Calculated properties

AlMo2Nb (space group P4_122) was studied in r2SCAN, from the optical spectrum, where its plasma energy of the free electrons equals 2.29 eV.
The (10-13) surface of Al3Bi2Mg6SbTe6 (space group P31m) was studied in r2SCAN+rVV10 (remark: may be polar), where its surface energy equals 0.70 J/m².
ClCu2S (space group P-3m1) was studied in r²SCAN, where its contrast of the reflectance between polarisations at 555 nm equals 7 points.
BaO5Sn2 (space group Pbam) (wavelength: 266, thickness: 1000, diameter: 30, bias: 2, gap: HSE06, bands: semilocal, hole mobility: 0.75) was studied in AMSET (on r2SCAN's bands) (remark: with an input set by hand), where its mobility of electrons in the photodiode equals 130.3 cm²/(V s).
Li3Ba2NbP4 (space group P-3m1) was studied in HSE06, where its volume equals 24.2 Å³ per atom.
Within r2SCAN+rVV10, BiPbTe2 (space group R-3m) is found to have a density of 8.38 g/cm³, an energy above competing phases of 134 meV/atom, a cohesive energy of 2.89 eV/atom and a states at Fermi level of 0.56 per eV per atom.
Within r2SCAN+U, Ti2O3 (space group Pbca) is found to have a lowest optical vibration at Γ of 77 cm⁻¹.
As4Au3La3 (space group I-43d) was studied in r2SCAN, Reuss's bound at 300 K, where its Reuss bulk modulus at 300 K by r2SCAN equals 80.0 GPa.
In the lab, GaAlO3 (alloy, R-3c) shows a band gap of 6.45 eV (film, XPS energy-loss onset). Within HSE06, GaAlO3 (space group R-3) is found to have a calculated least direct gap of 6.22 eV, a density of 5.32 g/cm³ and an energy above competing phases of 19 meV/atom.
BiPb2Se4Tl (space group R-3m) was studied in HSE06+D3, where its density equals 8.36 g/cm³ and its energy above competing phases equals 23 meV/atom.
As measured, CaCuO2 (P4/mmm) has a band gap of 1.5 eV. Within r2SCAN+U, CaCuO2 (space group C2/m) is found to have a calculated band gap of 2.00 eV.
Within r²SCAN, Cs4AgPO4 (space group P21/c) is found to have a volume of 26.4 Å³ per atom.
Ba2Cu2O10PtSrY2 (space group C2/m) was studied in r2SCAN+U (remark: without scattering by spins), where its lattice thermal conductivity along a at 300 K by the Boltzmann equation in r2SCAN+U equals 3.70 W/(m K), its lattice thermal conductivity along b at 300 K by the Boltzmann equation in r2SCAN+U equals 4.47 W/(m K), its lattice thermal conductivity along c at 300 K by the Boltzmann equation in r2SCAN+U equals 3.79 W/(m K), its lattice thermal conductivity in its best direction at 300 K by the Boltzmann equation in r2SCAN+U equals 4.47 W/(m K) and its mean lattice thermal conductivity with one isotope of each element at 300 K by the Boltzmann equation in r2SCAN+U equals 3.89 W/(m K).
Be2Ge3O8 (space group Pmn2_1) was studied in r²SCAN, where its energy of formation equals -2.15 eV per atom.
Within r²SCAN, Ga12HO18 (space group Cm) is found to have a net moment of 0.00 μB per atom.
Within r²SCAN, BeMgO4Zn2 (space group I-42m) is found to have an energy of formation of -2.23 eV per atom.
O8S2Te (space group C2) was studied in a learned potential, harmonic, on a structure that the potential relaxed and DFT didn't, where its lowest optical phonon at Γ (negative if imaginary) by a learned potential equals 83 cm⁻¹, its highest phonon at Γ without the LO shift by a learned potential equals 1447 cm⁻¹, its lowest phonon among the waves that double the cell (negative if imaginary) by a learned potential equals 31 cm⁻¹, its most imaginary phonon (negative, or 0 if there is none) by a learned potential equals 0 cm⁻¹, its top of the phonon spectrum by a learned potential equals 1471 cm⁻¹ and its mean phonon frequency by a learned potential equals 509 cm⁻¹.
Experimentally, C (Fd-3m) has a density of 3.51 g/cm³ (diamond, type IIa) and a cohesive energy of 171 kcal/mol, or 7.42 eV per atom (diamond, heat of sublimation). Within r2SCAN+rVV10, cubic diamond (carbon) is found to have a density of 3.54 g/cm³, an energy above competing phases of 72 meV/atom and a cohesive energy of 7.64 eV/atom.
CsGeSb3Sn2 (space group Pnma) (temperature: 900, bands: hse06, carriers: electrons, doping: 19) was studied in perturbation theory (r2SCAN), where its electronic permittivity, as AMSET was given it equals 13.5.
BeBr2I4Rb2Sr (space group Cmc2_1) (temperature: 300) was studied in Boltzmann equation in PET-MAD, on a structure that the potential relaxed and DFT didn't, where its share of the lattice thermal conductivity that is tunnelling between modes at 300 K by the Boltzmann equation in a learned potential equals 44.67 %, its share of the heat-carrying phonons' scattering that is by four-phonon collisions at 300 K by the Boltzmann equation in a learned potential equals 15.2 %, its free path beyond which half of the heat is carried at 300 K by the Boltzmann equation in a learned potential equals 7.2 nm, its lattice thermal conductivity along a at 300 K by the Boltzmann equation in a learned potential equals 0.22 W/(m K), its lattice thermal conductivity along b at 300 K by the Boltzmann equation in a learned potential equals 0.25 W/(m K) and its lattice thermal conductivity along c at 300 K by the Boltzmann equation in a learned potential equals 0.31 W/(m K).
Ge2Sb2S7 (space group Fdd2) was studied in r²SCAN, where its energy of formation equals -0.34 eV per atom.
Within r²SCAN, InPSZn (space group R3m) is found to have a shear modulus of 32 GPa and a Young's modulus of 84 GPa.
Within r2SCAN+rVV10, ordered Rb0.5Na0.5AlBiSb3 (space group Pmn2_1) is found to have a density of 5.52 g/cm³, an energy above competing phases of 17 meV/atom and a cohesive energy of 2.86 eV/atom.
CuGaGe2P4 (space group I-42m) was studied in Boltzmann equation in r2SCAN+rVV10, where its share of the lattice thermal conductivity that is tunnelling between modes at 300 K by the Boltzmann equation in r2SCAN equals 0.32 %, its ratio of the best direction's lattice thermal conductivity to the worst's at 300 K by the Boltzmann equation in r2SCAN equals 1.12, its lattice thermal conductivity in its worst direction at 300 K by the Boltzmann equation in r2SCAN equals 53.41 W/(m K), its mean width of the phonons, as a share of their frequency, at 300 K by the Boltzmann equation in r2SCAN equals 0.53 % and its mean lattice thermal conductivity in r2SCAN with dispersion forces at 300 K equals 57.5 W/(m K).
Within r2SCAN+rVV10, Lu5OSn3 (space group I4/mcm) is found to have a density of 9.81 g/cm³, a cohesive energy of 5.38 eV/atom and a states at Fermi level of 0.394 per eV per atom.
As2Hf3Se9 (space group P31m) (carriers: electrons) was studied in HSE06 with spin-orbit coupling where it matters, at 300 K, where its density-of-states mass of the electrons in HSE06 equals 3.04 mₑ.
AlMg3O2 (space group P6_3/mmc) was studied in r²SCAN, where its bulk modulus equals 107 GPa.
The (0001) surface of Rb3BSe3 (space group P63/m) was studied in r²SCAN, where its surface energy equals 0.17 J/m².
Within Boltzmann equation in r2SCAN+U, CuO2Pt (space group Pmna) (temperature: 300) is found to have a mean width of the phonons, as a share of their frequency, at 300 K by the Boltzmann equation in r2SCAN+U of 0.60 % and a share of the lattice thermal conductivity that is tunnelling between modes at 300 K by the Boltzmann equation in r2SCAN+U of 0.00 %.
In the lab, MgSiN2 (Pna21) shows a shear modulus of 113 GPa (powder) and a Young's modulus of 281 GPa (powder). chalcopyrite magnesium silicon nitride (space group I-42d) was studied in r²SCAN, where its shear modulus equals 107 GPa and its Young's modulus equals 269 GPa.
Within r²SCAN, Naples yellow (space group P3_121) is found to have a density of 8.33 g/cm³, an energy above competing phases of 14 meV/atom and a cohesive energy of 4.28 eV/atom.
Ti2NbC2N (space group Immm) was studied in r²SCAN, where its volume equals 10.3 Å³ per atom.